In experiments on RbCl (Fm-3m) at ambient pressure, the C11 is 37.4 GPa (single crystal, 295.75 K, Brillouin scattering) and the C12 is 6.3 GPa (295 K). In experiments on RbCl (NaCl structure, Fm-3m) at ambient pressure, the C44 is 4.93 GPa (single crystal, 4.2 K, adiabatic). In experiments on RbCl (cubic, Fm-3m) at ambient pressure, the shear modulus is 7.5 GPa (polycrystal, 293 K) and the Young's modulus is 21 GPa (polycrystal, 293 K). When rock-salt RbCl [Fm-3m] (at 2 GPa) is calculated with PBE, the VRH shear modulus G is 9.06 GPa, the E_VRH is 24.12 GPa, the c11 is 55.34 GPa, the c12 is 7.85 GPa and the c44 is 4.12 GPa. We ran PBEsol on cubic ordered KI0.25Br0.75 [Pm-3m] and found that its VRH shear modulus G is 7.42 GPa, its E_VRH is 18.97 GPa, its frequency of the highest optical mode at Γ in the computed cell is 146.3 cm⁻¹, its mixing enthalpy with respect to Fm-3m KI and Fm-3m KBr is 14.42 meV per atom, its isotropic Poisson ratio (VRH) is 0.278 and its longitudinal sound speed in the polycrystalline material is 2.888 km s⁻¹. We ran PET-OMAD-S (machine-learned potential) on otavite (CdCO3) [R-3c] and found that its VRH shear modulus G is 35.62 GPa, its E_VRH is 95.54 GPa, its c11 is 186.0 GPa, its c12 is 97.01 GPa, its c13 is 75.87 GPa and its c33 is 98.83 GPa. We ran PET-OMAD-S (machine-learned potential) on 2H-LiNbS2 [P63/mmc] and found that its VRH shear modulus G is 53.25 GPa, its E_VRH is 130.9 GPa, its c11 is 178.1 GPa, its c12 is 61.21 GPa, its c13 is 34.89 GPa and its c33 is 124.1 GPa. We ran PET-OMAD-S (machine-learned potential) on cubic Bi1 In4 P3 [P-43m] and found that its VRH shear modulus G is 23.24 GPa, its E_VRH is 60.94 GPa, its c11 is 74.25 GPa, its c12 is 43.55 GPa, its c44 is 30.69 GPa and its isotropic Poisson ratio (VRH) is 0.311. When orthorhombic ordered Sn0.25Si0.75 [Fmm2] (-0.5% isotropic strain within the (001) plane) is calculated with PBEsol, the VRH shear modulus G is 34.43 GPa, the E_VRH is 88.92 GPa, the energy difference ΔE with respect to the unstrained lattice is 0.468 meV per atom, the mean in-plane normal stress in the tension-positive convention is -0.575 GPa, the isotropic Poisson ratio (VRH) is 0.291 and the longitudinal sound speed in the polycrystalline material is 5.815 km s⁻¹. We ran PET-OMAD-S (machine-learned potential) on B2 IrAl [Pm-3m] (at p = 10 GPa) and found that its VRH shear modulus G is 133.7 GPa, its E_VRH is 345.4 GPa, its c11 is 419.9 GPa, its c12 is 204.3 GPa, its c44 is 154.4 GPa and its isotropic Poisson ratio (VRH) is 0.292. Experiment gives InSb (F-43m) a shear modulus of 22.1 GPa (isotropic average of measured elastic constants), a Young's modulus of 61.9 GPa (zincblende, isotropic polycrystal average), a C11 of 69.18 GPa (single crystal, 0 K, ultrasonic pulses), a C12 of 36.7 GPa (zincblende, 298 K) and a C44 of 30.2 GPa (ZnS type, single crystal, adiabatic). When zinc-blende InSb [F-43m] is calculated with PBEsol, the VRH shear modulus G is 20.28 GPa, the E_VRH is 52.51 GPa, the c11 is 60.55 GPa, the c12 is 33.59 GPa, the c44 is 26.67 GPa and the frequency of the highest optical mode at Γ in the computed cell is 172.2 cm⁻¹. We ran SevenNet-l3i5 (machine-learned potential) on tetragonal ordered NbZr0.5Ti0.5N2 [P4mm] and found that its VRH shear modulus G is 97.37 GPa, its E_VRH is 256.5 GPa, its c11 is 408.0 GPa, its c12 is 259.4 GPa, its c13 is 150.1 GPa and its c33 is 269.1 GPa. We ran PET-OMAD-S (machine-learned potential) on monoclinic Ga2S3 and found that its VRH shear modulus G is 25.32 GPa, its E_VRH is 60.30 GPa, its isotropic Poisson ratio (VRH) is 0.191, its longitudinal sound speed in the polycrystalline material is 4.250 km s⁻¹, its transverse wave speed c_T in a polycrystalline solid is 2.627 km s⁻¹ and its elastic-constant Debye temperature T_D is 311.0 K. We ran PBEsol on orthorhombic Al1 N4 Sc2 Y1 [Cmmm] and found that its VRH shear modulus G is 134.3 GPa, its E_VRH is 330.6 GPa, its isotropic Poisson ratio (VRH) is 0.231, its longitudinal sound speed in the polycrystalline material is 8.915 km s⁻¹, its transverse wave speed c_T in a polycrystalline solid is 5.274 km s⁻¹ and its elastic-constant Debye temperature T_D is 776.1 K. When tetragonal Al2 As2 In1 N1 [I-4m2] is calculated with PET-OMat-S (machine-learned potential), the VRH shear modulus G is 35.82 GPa, the E_VRH is 93.55 GPa, the c11 is 139.7 GPa, the c12 is 51.79 GPa, the c13 is 63.78 GPa and the c33 is 93.64 GPa. When L10 TiGa [P4/mmm] is calculated with MACE-MPA-0 (machine-learned potential), the VRH shear modulus G is 71.30 GPa, the E_VRH is 179.1 GPa, the c11 is 208.0 GPa, the c12 is 52.73 GPa, the c13 is 99.15 GPa and the c33 is 184.4 GPa. When B1 LuS is calculated with MACE-MPA-0 (machine-learned potential), the VRH shear modulus G is 47.78 GPa, the E_VRH is 124.4 GPa, the c11 is 247.0 GPa, the c12 is 33.25 GPa, the c44 is 25.96 GPa and the isotropic Poisson ratio (VRH) is 0.302. We ran PET-OMAD-S (machine-learned potential) on L12 YIn3 and found that its VRH shear modulus G is 29.70 GPa, its E_VRH is 76.46 GPa, its c11 is 92.62 GPa, its c12 is 43.48 GPa, its c44 is 33.72 GPa and its isotropic Poisson ratio (VRH) is 0.287. We ran PBEsol on NaInO2 [R-3m] (+3.6% biaxial strain in the (0001) plane) and found that its VRH shear modulus G is 50.79 GPa, its E_VRH is 125.4 GPa, its c11 is 180.5 GPa, its c12 is 55.78 GPa and its c13 is 34.81 GPa. When trigonal Mg1 Pb2 S3 [P-3m1] is calculated with LDA, the VRH shear modulus G is 34.70 GPa, the E_VRH is 89.37 GPa, the c11 is 107.0 GPa, the c12 is 45.05 GPa and the c13 is 54.28 GPa. When CdHgS2 [R3m] is calculated with PBEsol, the VRH shear modulus G is 16.37 GPa, the E_VRH is 45.06 GPa, the c11 is 89.16 GPa, the c12 is 50.22 GPa, the c13 is 43.89 GPa and the c33 is 92.87 GPa. We ran PET-OMAD-S (machine-learned potential) on chalcopyrite CuTlTe2 and found that its VRH shear modulus G is 15.50 GPa, its E_VRH is 41.69 GPa, its c11 is 56.29 GPa, its c12 is 39.11 GPa, its c13 is 38.77 GPa and its c33 is 57.33 GPa. When rhombohedral ordered Zn0.5Cd0.5CO3 [R-3] is calculated with PBEsol, the VRH shear modulus G is 44.17 GPa, the E_VRH is 117.7 GPa, the frequency of the highest optical mode at Γ in the computed cell is 1395 cm⁻¹, the mixing enthalpy with respect to R-3c CdCO3 and R-3c ZnCO3 is -0.619 meV per atom, the isotropic Poisson ratio (VRH) is 0.333 and the longitudinal sound speed in the polycrystalline material is 6.072 km s⁻¹. We ran PET-MAD-S 1.6 (machine-learned potential) on trigonal Ga1 N3 Sc1 Y1 [P3m1] and found that its VRH shear modulus G is 83.81 GPa, its E_VRH is 218.8 GPa, its c11 is 345.3 GPa, its c12 is 135.1 GPa, its c13 is 87.06 GPa and its c33 is 376.0 GPa. We ran PET-OMAD-S (machine-learned potential) on In3AlSb4 [P-43m] and found that its VRH shear modulus G is 21.96 GPa, its E_VRH is 56.06 GPa, its c11 is 61.23 GPa, its c12 is 32.13 GPa, its c44 is 28.93 GPa and its isotropic Poisson ratio (VRH) is 0.277. When rhombohedral B6 Ta2 V1 [R-3m] is calculated with PET-OMAD-S (machine-learned potential), the VRH shear modulus G is 208.9 GPa, the E_VRH is 491.3 GPa, the frequency of the highest optical mode at Γ in the computed cell is 871.7 cm⁻¹, the mixing enthalpy with respect to P6/mmm TaB2 and P6/mmm VB2 is 15.11 meV per atom, the isotropic Poisson ratio (VRH) is 0.176 and the longitudinal sound speed in the polycrystalline material is 7.216 km s⁻¹. We ran PET-OMAD-S (machine-learned potential) on tetragonal Hf1 Pd2 Si2 [I4/mmm] (remark: doubtful: the cell is unstable against strain in DFT) and found that its VRH shear modulus G is 58.16 GPa, its E_VRH is 157.1 GPa, its c11 is 211.8 GPa, its c12 is 149.8 GPa, its c13 is 144.3 GPa and its c33 is 292.2 GPa.